First-principles data

crystal & space group & system & functional & remark & result & lab value \\
\hline
Sc6PtAuIn4 & I4/mmm & - & r2SCAN+rVV10+SOC & - & mean atomic volume 20.9 Å^3/atom & - \\
Ru$_2$HfGe$_2$ & I4/mmm & - & PET-OMat-S (machine-learned potential) & - & Voigt–Reuss–Hill shear modulus 41.05 GPa; VRH-averaged elastic modulus E 114.3 GPa; second-order elastic constant C$_{11}$ 217.7 GPa; second-order elastic constant C$_{12}$ 154.8 GPa; second-order elastic constant C$_{13}$ 143.1 GPa; second-order elastic constant C$_{33}$ 274.8 GPa & - \\
TiSiO$_4$ & Cmmm & - & PET-OMAD-S+D3(BJ) (machine-learned potential) & - & mean atomic volume 9.0 Å^3/atom & - \\
PbNb$_2$O$_6$ & C2/m & +3% biaxial strain parallel to (001) & DFT-HSE06 & without LO-TO splitting & highest Γ-point phonon frequency 861 cm^-1 & - \\
TaMo$_3$N$_4$ & P$\bar{3}$m1 & - & MACE-MPA-0 (machine-learned potential) & - & bulk modulus 420 GPa & - \\
AgCu$_2$Zn$_4$ & I4/mmm & - & DFT-r2SCAN & - & mean atomic volume 14.0 Å^3/atom & - \\
Mo$_2$H & C2/m & constrained to the V$_2$H lattice & DFT-r2SCAN & - & mean nearest-neighbor separation 1.862 Å; mean distance between the Mo site and its first-shell neighbors 1.862 Å & - \\
NiAuIn & Imma & - & DFT-HSE06 & - & near-Fermi-level density of states (DOS, window half-width ≈ 0.2 eV) 0.332 states/eV per atom & - \\
PbCdSn$_2$Te$_4$ & P2/m & under uniaxial strain of -1.6% in the [001] direction & DFT-HSE06 & - & calculated bandgap energy 0.00 eV & - \\
Y2LuGaO & P4/mmm & at 15 GPa & DFT (LDA) & - & calculated bandgap energy 0.00 eV & - \\
tetragonal HfO$_2$ & - & - & DFT-PBEsol & - & highest Γ-point phonon frequency of the simulation cell 662.7 cm^-1 & - \\
ZrNi$_6$Al & P4/mmm & at 16 GPa & DFT-r2SCAN & - & a 3.578 Å; c lattice constant 6.909 Å; calculated density 8.829 g/cc; mean nearest-neighbor separation 2.443 Å; shortest Al–neighbor distance in the first coordination shell 2.413 Å; maximum first-shell bond length around aluminum 2.530 Å & - \\
CrNi$_5$ & Cmmm & - & MACE-MPA-0 (machine-learned potential) & without LO-TO splitting & highest Γ-point phonon frequency 260 cm^-1 & - \\
Ge5SSeTe3 & Cm & - & DFT-r2SCAN & - & mean atomic volume 25.9 Å^3/atom & - \\
TiHf2O6 & P-31m & - & DFT-PBEsol & doubtful: two programs disagree under PBEsol & ε(0) 152.7 & - \\
BaHgS$_2$ & R$\bar{3}$m & - & DFT-HSE06 & - & enthalpy of formation -1.28 eV per atom & - \\
CaRuSi2 & P4/mmm & - & DFT-HSE06 & - & calculated bandgap energy 0.00 eV & - \\
Hg7Se6Te & R3m & at 1.5 GPa & DFT-r2SCAN & - & calculated bandgap energy 0.00 eV & - \\
Ir$_4$P$_4$Te$_3$S & R3 & -1.5% biaxial strain parallel to (0001) & MACE-MPA-0 (machine-learned potential) & - & strain energy 7.940 meV atom⁻¹; mean in-plane stress (negative in compression) -4.766 GPa & - \\
B3 AlAs & - & - & DFT-r2SCAN & - & mean atomic volume 22.9 Å^3/atom & volume = 22.67 Å³/atom (diffraction) \\
Ti$_4$SiCN$_2$ & Pmm2 & constrained to the Mo$_4$SiCN$_2$ lattice & rMS-RPBEl & - & near-Fermi-level density of states (DOS, window half-width ≈ 0.2 eV) 0.531 states/eV per atom & - \\
epsilon-InSe & P-6m2 & +1.2% biaxial strain in the (0001) plane & r2SCAN+D3(BJ) & - & softest optical mode frequency at q = 0 (negative if unstable) 18.33 cm^-1 & - \\
Y3Bi5O4 & C2 & - & TM & doubtful: it includes the strain energy of another functional's geometry & enthalpy of formation -1.55 eV per atom & - \\
MgYSn$_2$ & P4/mmm & - & DFT-PBEsol & - & orientationally averaged ρλ figure of merit 10.96 10⁻¹⁶ Ω m²; in-plane ρλ product 9.950 10⁻¹⁶ Ω m²; c-axis resistivity scaling figure of merit (ρ$_{0λ}$) 13.77 10⁻¹⁶ Ω m²; Poisson's ratio ν$_H$ in the Hill approximation 0.312; longitudinal sound speed in the polycrystalline material 3.983 km/s; polycrystalline transverse sound velocity 2.083 km/s & - \\
Zr$_3$HfCN$_3$ & I4mm & - & vdW-DF & - & near-Fermi-level density of states (DOS, window half-width ≈ 0.2 eV) 0.276 states/eV per atom & - \\
K$_4$TlF$_5$ & I4 & constrained to the Rb$_4$TlF$_5$ lattice & DFT-HSE06 & - & calculated smallest direct gap 5.832 eV & - \\
SrCuNiP$_2$ & I$\bar{4}$m2 & - & DFT-PBEsol & - & second-order elastic constant C$_{33}$ 169.2 GPa; second-order elastic constant C$_{44}$ 94.61 GPa; directionally averaged bare plasma frequency 4.132 eV; in-plane Drude plasma frequency 4.165 eV; intraband plasma frequency ω$_p$ (E ∥ c) 4.066 eV; orientationally averaged ρλ figure of merit 17.19 10⁻¹⁶ Ω m² & - \\
Sr2Au3Si & Pmm2 & - & PET-OMAD-S (machine-learned potential) & - & enthalpy of formation -0.65 eV per atom & - \\
HgZn$_3$S$_3$Te & P3m1 & - & PET-OMAD-S+D3(BJ) (machine-learned potential) & - & enthalpy of formation -0.54 eV per atom & - \\
LiNbO3-type ZnSnO$_3$ & - & under biaxial strain of +3% in the (11$\bar{2}$0) plane, other dimensions fixed & Hartree-Fock & - & calculated bandgap energy 11.44 eV & unstrained ZnSnO3 (R3c): band gap = 3.4 eV \\
Se2F & C2/m & - & r2SCAN+D4 & - & calculated bandgap energy 0.00 eV & - \\
SnGe$_3$Si$_6$ & Imm2 & +3% biaxial strain parallel to (100) & PET-MAD-S 1.6 (machine-learned potential) & - & softest optical mode frequency at q = 0 (negative if unstable) 62.34 cm^-1 & - \\